DFT results

Compound, Space group, System, Functional, Remark, Result, experimental value
NbSnS2Se2, "P3m1, trigonal", -, LDA (VWN), -, DOS near E_F (about ±0.2 eV) 0.419 states/eV per atom, -
wurtzite LiF, P63mc, +2% biaxial strain in the (0001) plane, DFT-PBEsol, -, strain along the (0001) plane normal -3.422 %, -
ordered Mg0.5Zn0.5Se, "P3m1, trigonal", "ε = +2.25% along [0001], all other strain components zero", DFT-PBEsol, -, calculated direct band gap 1.472 eV, -
LiAlSn2O6, "R3, rhombohedral", -, SevenNet-l3i5 (machine-learned potential), -, wavenumber of the lowest-lying optical phonon at the Brillouin zone centre (negative if imaginary) 144.5 cm⁻¹, -
CsLuCl4, "R-3m, rhombohedral", -, DFT-PBEsol, doubtful, electron effective mass m* 1.55 m_e, -
C11b Hf2Cu, -, -1.2% strain applied along the [001] axis, PET-MAD-S 1.6 (machine-learned potential), -, wavenumber of the lowest-lying optical phonon at the Brillouin zone centre (negative if imaginary) 125.4 cm⁻¹, -
AlGaCO, R3m, at 10 GPa, DFT-PBEsol, -, calculated electronic band gap 0.00 eV, -
Mn2Co4GeSb, "R-3m, rhombohedral", (0001) in-plane biaxial strain of -1%, DFT-PBE, -, calculated electronic band gap 0.00 eV, -
NbWTi2Se8, P3m1, at 6 GPa, GFN1-xTB (tight binding), -, calculated electronic band gap 0.00 eV, -
ScSi2NbO8, "I-4m2, tetragonal", (110) in-plane biaxial strain of -2.4%, DFT-r2SCAN, -, lattice constant a 6.509 Å; c 5.779 Å; ρ 4.374 g/cm3; mean distance to the closest neighbouring atom 1.688 Å; shortest Sc–neighbor distance in the first coordination shell 2.102 Å; largest Sc–ligand distance in the first coordination shell 2.255 Å, -
ScZnInO4, "R3m, rhombohedral", (0001) in-plane biaxial strain of +1%, PET-OMat-S (machine-learned potential), -, ΔE vs. the undeformed cell 2.441 meV atom⁻¹; avg. in-plane stress (+ = tension) 2.883 GPa, -
indium monoselenide, -, "two-dimensional (2D) nanosheet, +4% uniaxial strain along the shortest lattice vector", rSCAN, -, valence band maximum below the vacuum level 5.61 eV, -
La4Y2O9, C2/m, at 15 GPa, DFT-PBEsol, -, calculated electronic band gap 3.64 eV, -
MnCoSn4, I422, +1.5% biaxial strain in the (110) plane, DFT-PBE, doubtful, DOS near E_F (about ±0.4 eV) 0.571 states/eV per atom; maximum spin magnetic moment on a single atom 2.731 Bohr magnetons; ΔE vs. the undeformed cell 4.565 meV atom⁻¹; avg. in-plane stress (+ = tension) 2.473 GPa, -
Ti2TaC2Si, "P63mc, hexagonal", "+2.25% biaxial strain parallel to (0001), zero out-of-plane strain", MACE-MPA-0 (machine-learned potential), -, ΔE vs. the undeformed cell 18.18 meV atom⁻¹; avg. in-plane stress (+ = tension) 9.868 GPa, -
YGa2, "P6/mmm, hexagonal", -, DFT-r2SCAN, -, wavenumber of the lowest-lying optical phonon at the Brillouin zone centre (negative if imaginary) 52.77 cm⁻¹, -
BaNbPt4, "F-43m, cubic", -, PET-OMat-S (machine-learned potential), -, E_f -0.13 eV atom⁻¹, -
WSSe, "P-6m2, hexagonal", "P-6m2-ordered, unlike-pair fraction 35%", PBE+D3(BJ), -, calculated electronic band gap 0.32 eV, "WSSe (P3m1): optical gap = 1.89 eV (film, 1 layer, 4 K, reflectance contrast and photoluminescence)"
NaLiV2Se4, "P2/m, monoclinic", -, DFT-PBEsol, -, cell volume per atom 19.2 Å3/atom, -
CFTS, "Fmm2, orthorhombic", +0.5% strain applied along the [100] axis, DFT (LDA), -, maximum spin magnetic moment on a single atom 3.163 Bohr magnetons, -
ErMn2AlAs, "I4mm, tetragonal", -, DFT-PBEsol, -, E_f -0.37 eV atom⁻¹, -
InGaSSe, -, sheet, DFT-r2SCAN, doubtful, CBM depth below vacuum 3.99 eV, -
HfZrNbN3, "Imm2, orthorhombic", +1% strain applied along the [100] axis, DFT-PBEsol, -, cell volume per atom 11.3 Å3/atom, -
CuPt-ordered In0.5Ga0.5P, "R3m, rhombohedral", "+2% biaxial strain parallel to (0001), zero out-of-plane strain", HSE06@PBE, -, calculated electronic band gap 0.99 eV, "unstrained In0.5Ga0.5P (CuPt-ordered, R3m): band gap = 1.85 eV (298 K, ordered alloy, smallest gap observed)"
zinc-blende ZnS, -, under 2 GPa, GW (G0W0@PBE), -, calculated direct band gap 3.234 eV, "ZnS (zincblende, F-43m) at ambient pressure: band gap = 3.8 eV (direct)"
Ag6ZnSi, "Pmm2, orthorhombic", (001) in-plane biaxial strain of +0.75%, DFT-PBE, -, lattice constant a 2.973 Å; unit-cell edge length b 9.209 Å; c 5.037 Å; ρ 8.920 g/cm3; mean distance to the closest neighbouring atom 2.790 Å; shortest Zn–neighbor distance in the first coordination shell 2.756 Å, -
ordered ZnSe0.5Te0.5, "P3m1, trigonal", +2% strain applied along the [0001] axis, DFT (LDA), -, ΔE vs. the undeformed cell 3.143 meV atom⁻¹; uniaxial tensile stress (negative in compression) 2.049 GPa, -
ZrNbH4, R-3m, -, DFT-r2SCAN, doubtful: it includes the strain energy of another functional's geometry, E_f -0.43 eV atom⁻¹, -
silicon carbide, "P-6m2, hexagonal", -, DFT-PBEsol, doubtful: it includes the strain energy of another functional's geometry, total energy with respect to the R3m structure 1239 meV atom⁻¹, -
tetragonal BaTiO3, P4mm, +1% biaxial strain in the (110) plane, DFT-r2SCAN, -, calculated electronic band gap 2.27 eV, BaTiO3 (P4mm): band gap = 3.3 eV (n-type)
BaCdC2O6, R-3m, -, WC, doubtful: it includes the strain energy of another functional's geometry, E_f -1.81 eV atom⁻¹, -
Mg2Br3Cl, -, sheet, PBE0@PBE, -, calculated direct band gap 5.521 eV, -